Compound	Symmetry	System	Theory	Remark	Result	observed
CaAg₂SiSe₄	I222	-	PBEsol	-	formation energy from the elements -0.66 eV/atom	-
Mn₂CoAl	F4̄3m	hafnium on the manganese site (next to 4 Co and 4 Mn), site fraction 1/16	GAM	doubtful: it includes the strain energy of another functional's geometry	substitution energy E_sub -0.33 eV	-
MgYAu2	P4/mmm	(110) surface, 7.2 Å film	HSE06	-	work function 3.43 eV	-
(100) CrB-type manganese monoboride surface	-	film thickness 4.4 Å	HSE06	-	calculated Eg 0.00 eV	bulk MnB (Pnma): band gap 0 eV (a metal, no gap)
(100) ZrNbGa surface	P4/nmm	film thickness 9.6 Å	HSE06	doubtful: it includes the strain energy of another functional's geometry	surface formation energy 2.26 J m-2	-
RbAg3Br6	P1	-	PBEsol	-	a-axis length 7.126 angstrom; b lattice parameter 7.134 angstrom; cell length c 7.228 angstrom	-
3R-lithium titanium disulfide	R3̄m	-	r2SCAN	-	a-axis length 3.465 angstrom; cell length c 18.38 angstrom	a = 3.53, c = 18.075 Å (3-layer polytype, powder)
(110) antifluorite magnesium methanide surface	-	film thickness 7.7 Å	HSE06	-	calculated Eg 0.91 eV	-
PtPdAgB	R3m	(11-20) surface, 4.6 Å film	r2SCAN+SOC	doubtful: it includes the strain energy of another functional's geometry	surface formation energy 1.48 J m-2	-
Ca2Rh4InSb3	P-4m2	neutral Rh vacancy (site 2 of 3), 30-atom cell	BEEF-vdW	-	density of electronic states g(E) within roughly 0.4 eV on either side of the Fermi level 0.599 states/eV per atom	-
AgCrTiS₄	P2/m	magnesium on the silver site (site 1 of 2), site fraction 1/4	mBEEF	doubtful: the moment doesn't fit the electron count, so bands are partly filled on this k-mesh	total spin moment per cell 11.84 μB; largest local magnetic moment (spin contribution) 2.886 μB	-
Ba₅Au₂Ga	Fmmm	silver on the gold site, site fraction 1/8	PET-OMat-S (machine-learned potential)	-	substitution energy E_sub 0.95 eV	-
Ti₂Nb₂CN₃	P4mm	-	rev-vdW-DF2	-	calculated Eg 0.00 eV	-
In₄AlP₂Sb₃	C2	-	PET-MAD-S 1.6 (machine-learned potential)	-	elastic Debye temperature θD 241.4 K	-
Zr2TiSe3Te3	Cm	sheet, 2 layers	LDA	-	work function 5.28 eV	-
CsKPdH₄	I4̄m2	-	PET-MAD-S 1.6 (machine-learned potential)	-	formation energy from the elements -0.31 eV/atom	-